Computed values

Formula, Space group, Case, Theory, Result, experiment
CdAg2O4, "I41/a, no. 88", -, r²SCAN, lattice constant a 5.874 Å; length of lattice vector c 10.03 Å; density 7.524 g/cm^3; mean NN distance 2.055 Å, -
half-Heusler MgLiAs, -, -, r²SCAN, lattice constant a 6.157 Å; density 3.021 g/cm^3; mean NN distance 2.666 Å; avg. distance from As to its 8 NNs 2.666 Å, a = 6.22 Å (MgAgAs type)
CoW, "Pmma, no. 51", +0.75% biaxial strain in the (001) plane, r²SCAN, lattice constant a 4.295 Å; b-axis length 2.661 Å; length of lattice vector c 4.527 Å; density 15.59 g/cm^3; mean NN distance 2.570 Å; minimum first-shell coordination distance d_min of W 2.570 Å, -
H3OI, "R3m, no. 160", -, HSE06+D3, lattice constant a 5.329 Å; density 2.807 g/cm^3; mean NN distance 1.269 Å; avg. distance from I to its 3 NNs 2.307 Å, -
Ga2Ru, "Fddd, no. 70", +1.5% biaxial strain in the (001) plane, r²SCAN, lattice constant a 4.799 Å; b-axis length 8.312 Å; length of lattice vector c 8.604 Å; density 9.310 g/cm^3; mean NN distance 2.550 Å; minimum first-shell coordination distance d_min of Ga 2.550 Å, "Ga2Ru (orthorhombic TiSi2 type, Fddd): a = 8.19, c = 8.712 Å (ceramic, powder XRD, on the paper's own axes)"
NiMgP, "I4/mmm, no. 139", -, r²SCAN, lattice constant a 3.773 Å; length of lattice vector c 11.76 Å; density 4.521 g/cm^3; mean NN distance 2.433 Å, -
SnGa2Ni2, "P-3m1, no. 164", -1.5% biaxial strain in the (0001) plane, r²SCAN, lattice constant a 4.184 Å; length of lattice vector c 4.909 Å; density 8.381 g/cm^3; mean NN distance 2.405 Å; minimum first-shell coordination distance d_min of Ni 2.375 Å; longest Ni bond length in the first coordination shell 2.839 Å, -
ZnSiN2, "I-42d, no. 122", at 2.5 GPa, r²SCAN, lattice constant a 4.427 Å; length of lattice vector c 8.270 Å; density 4.977 g/cm^3; mean NN distance 1.814 Å; minimum first-shell coordination distance d_min of N 1.741 Å; longest N bond length in the first coordination shell 1.741 Å, -
Zr2GaN, Cm, -, r²SCAN, lattice constant a 5.630 Å; b-axis length 3.250 Å; length of lattice vector c 7.306 Å; density 6.842 g/cm^3; mean NN distance 2.427 Å; avg. distance from Zr to its 3 NNs 2.268 Å, -
moganite (SiO2), -, +0.5% biaxial strain in the (010) plane, r²SCAN, lattice constant a 13.86 Å; b-axis length 4.870 Å; length of lattice vector c 8.755 Å; density 2.601 g/cm^3; mean NN distance 1.612 Å; minimum first-shell coordination distance d_min of O 1.611 Å, unstrained SiO2 (hexagonal): density = 2.65 g/cm³ (298 K)
La2BaSe3, "P-3m1, no. 164", -, GGA-PBEsol, lattice constant a 4.337 Å; length of lattice vector c 10.83 Å; density 6.139 g/cm^3; mean NN distance 3.055 Å, -
Si3GeC6, "Cm, no. 8", +0.75% biaxial strain in the (100) plane, HSE, lattice constant a 15.59 Å; b-axis length 3.050 Å; length of lattice vector c 4.443 Å; density 3.753 g/cm^3; mean NN distance 1.737 Å; minimum first-shell coordination distance d_min of C 1.613 Å, -
Al2InTi3, "P4/mmm, no. 123", -, r²SCAN, lattice constant a 2.883 Å; length of lattice vector c 12.28 Å; density 5.084 g/cm^3; mean NN distance 2.819 Å, -
GaAlInB2N5, Cm, -, r²SCAN, lattice constant a 15.49 Å; b-axis length 2.947 Å; length of lattice vector c 4.298 Å; density 5.339 g/cm^3; mean NN distance 1.712 Å; conventional unit cell angle β 106.0 degrees, -
PbMg2S3, "P-3m1, no. 164", +1% biaxial strain in the (0001) plane, r²SCAN, lattice constant a 3.866 Å; length of lattice vector c 9.596 Å; density 4.707 g/cm^3; mean NN distance 2.694 Å; minimum first-shell coordination distance d_min of S 2.637 Å; longest S bond length in the first coordination shell 2.949 Å, -
ZrMg2O4, "C2/m, no. 12", -, r²SCAN, lattice constant a 10.95 Å; b-axis length 3.334 Å; length of lattice vector c 5.150 Å; density 3.749 g/cm^3; mean NN distance 1.984 Å; conventional unit cell angle β 106.2 degrees, -
B19 AuTi martensite, -, +1.5% biaxial strain in the (001) plane, r²SCAN, lattice constant a 4.676 Å; b-axis length 3.006 Å; length of lattice vector c 4.875 Å; density 11.87 g/cm^3; mean NN distance 2.842 Å; minimum first-shell coordination distance d_min of Au 2.842 Å, "AuTi (orthorhombic Pmma): a = 4.632, c = 4.886 Å (300 K, x-ray diffraction, on the paper's own axes)"
trigonal BaSi2, "P-3m1, no. 164", -, r²SCAN, lattice constant a 4.057 Å; length of lattice vector c 5.378 Å; density 4.191 g/cm^3; mean NN distance 2.733 Å; minimum first-shell coordination distance d_min of Ba 3.313 Å; longest Ba bond length in the first coordination shell 3.313 Å, "a = 4.047, c = 5.33 Å (experimental value quoted from Evers), density = 4.26 g/cm³ (high-pressure form, EuGe2 type)"
FeNi3, "I4/mmm, no. 139", -, GGA-PBEsol, lattice constant a 3.485 Å; length of lattice vector c 6.976 Å; density 9.089 g/cm^3; mean NN distance 2.464 Å; avg. distance from Fe to its 12 NNs 2.465 Å, -
VWIr2, Cmmm, -, r²SCAN, lattice constant a 5.491 Å; b-axis length 7.594 Å; length of lattice vector c 2.748 Å; density 17.94 g/cm^3; mean NN distance 2.716 Å, -
B4N2AsP, Pm, at 1.5 GPa, r²SCAN, lattice constant a 4.806 Å; b-axis length 2.924 Å; length of lattice vector c 5.137 Å; density 4.075 g/cm^3; mean NN distance 1.690 Å; minimum first-shell coordination distance d_min of As 1.941 Å, -
Zn2Hg2SeTe3, P3m1, -, r²SCAN, lattice constant a 4.403 Å; length of lattice vector c 14.55 Å; density 6.755 g/cm^3; mean NN distance 2.661 Å; minimum first-shell coordination distance d_min of Zn 2.648 Å; longest Zn bond length in the first coordination shell 2.680 Å, -
Ge2MnSe4, "R-3m, no. 166", -, r2SCAN+rVV10, lattice constant a 3.710 Å; length of lattice vector c 38.64 Å; density 5.580 g/cm^3; mean NN distance 2.556 Å; minimum first-shell coordination distance d_min of Ge 2.547 Å; longest Ge bond length in the first coordination shell 2.547 Å, -
GaInPAs, "Pmm2, no. 25", -, r²SCAN, lattice constant a 4.062 Å; b-axis length 4.088 Å; length of lattice vector c 5.823 Å; density 4.988 g/cm^3; mean NN distance 2.458 Å, -
Zr2PdSb3, P-4m2, -, r²SCAN, lattice constant a 3.955 Å; length of lattice vector c 8.649 Å; density 8.031 g/cm^3; mean NN distance 2.914 Å; minimum first-shell coordination distance d_min of Zr 2.973 Å; longest Zr bond length in the first coordination shell 3.105 Å, -
CaZrO3, R-3, -, r²SCAN, lattice constant a 5.580 Å; length of lattice vector c 15.20 Å; density 4.359 g/cm^3; mean NN distance 2.102 Å, "CaZrO3 (perovskite type, Pnma): density = 4.621 g/cm³ (X-ray cell volume)"
ZrHfBa2O6, "Fm-3m, no. 225", at 20 GPa, HSE, lattice constant a 8.090 Å; density 8.034 g/cm^3; mean NN distance 2.185 Å; minimum first-shell coordination distance d_min of Zr 2.031 Å; longest Zr bond length in the first coordination shell 2.031 Å; ΔV/V_0 -9.071 %, -
In3Al2P2Sb3, R3m, -, r²SCAN, lattice constant a 4.321 Å; length of lattice vector c 53.62 Å; density 4.745 g/cm^3; mean NN distance 2.607 Å; minimum first-shell coordination distance d_min of In 2.561 Å; longest In bond length in the first coordination shell 2.801 Å, -
SnCd4Se5, "I4/mmm, no. 139", -2% uniaxial strain along [110], r²SCAN, lattice constant a 4.038 Å; length of lattice vector c 28.89 Å; density 6.793 g/cm^3; mean NN distance 2.817 Å; minimum first-shell coordination distance d_min of Sn 2.818 Å; longest Sn bond length in the first coordination shell 2.945 Å, -
In3Pd2Rh, "P4/mmm, no. 123", -, r²SCAN, lattice constant a 3.200 Å; length of lattice vector c 10.02 Å; density 10.68 g/cm^3; mean NN distance 2.805 Å, -
Ta2Mo, P-3m1, -, GGA-PBEsol, lattice constant a 4.568 Å; length of lattice vector c 5.559 Å; density 15.14 g/cm^3; mean NN distance 2.767 Å, -
NiV3, "Pm-3n, no. 223", -, GGA-PBEsol, lattice constant a 4.609 Å; density 7.174 g/cm^3; mean NN distance 2.373 Å; avg. distance from V to its 14 NNs 2.678 Å, a = 4.71 Å (A15)